DFT results

[r²SCAN, of the electrons alone, at long wavelengths] InS2Tl-II: birefringence = 0.391, refractive index = 2.981; vs observed: InS2Tl (C2/c): refractive index = 2.58 (at 1100 nm, in the basal plane, 300 K, reflection and transmission)
[r²SCAN, of the electrons alone, at long wavelengths] CsAuSe2 [P4/mbm]: birefringence = 1.172, refractive index = 2.582
[HSE06, of the electrons alone, at long wavelengths] orthorhombic AuO2Rb [Cmcm, No. 63]: birefringence = 0.633, refractive index = 1.769
[r²SCAN, of the electrons alone, at long wavelengths] orthorhombic AuNaTe [Pnma, No. 62]: birefringence = 0.467, refractive index = 2.729
[r²SCAN, of the electrons alone, at long wavelengths] monoclinic BrI3Sr2 [P21, No. 4]: birefringence = 0.010, refractive index = 1.896
[r²SCAN, of the electrons alone] HgBrF [Pmmn]: birefringence = 0.504, refractive index = 2.006
[r²SCAN, of the electrons alone, at long wavelengths] hexagonal LiSrPO4 [P63]: birefringence = 0.013, refractive index = 1.614
[r²SCAN, of the electrons alone, at long wavelengths] monoclinic BeBrN3 [P2/c, No. 13]: birefringence = 0.261, refractive index = 1.755
[r²SCAN, of the electrons alone, at long wavelengths] CsRb2I6Br [C2/m]: birefringence = 0.827, refractive index = 2.022
[r²SCAN, of the electrons alone] monoclinic AsO3Sb [P21, No. 4]: birefringence = 0.188, refractive index = 2.057
[r²SCAN, of the electrons alone] Rb2CdSiTe4 [I-42m]: birefringence = 0.360, refractive index = 2.431
[r²SCAN, of the electrons alone, at long wavelengths] 2H-I2Pb: birefringence = 0.316, refractive index = 2.379; vs observed: refractive index = 2.7
[HSE06, of the electrons alone, at long wavelengths] CsClF4 [C2/m]: birefringence = 0.218, refractive index = 1.491
[HSE06+D3, of the electrons alone, at long wavelengths] wurtzite GeSi: birefringence = 0.129, refractive index = 3.442
[r²SCAN, of the electrons alone, at long wavelengths] rhombohedral GeSe [R3m, No. 160]: birefringence = 0.266, refractive index = 4.986; vs observed: GeSe (Pnma): refractive index = 4.25 (at 589 nm)
[r²SCAN, of the electrons alone] orthorhombic Ga2S3 [Cmc21, No. 36]: birefringence = 0.078, refractive index = 2.370; vs observed: Ga2S3 (β, monoclinic, Cc): size of the birefringence = 0.0239 (single crystal)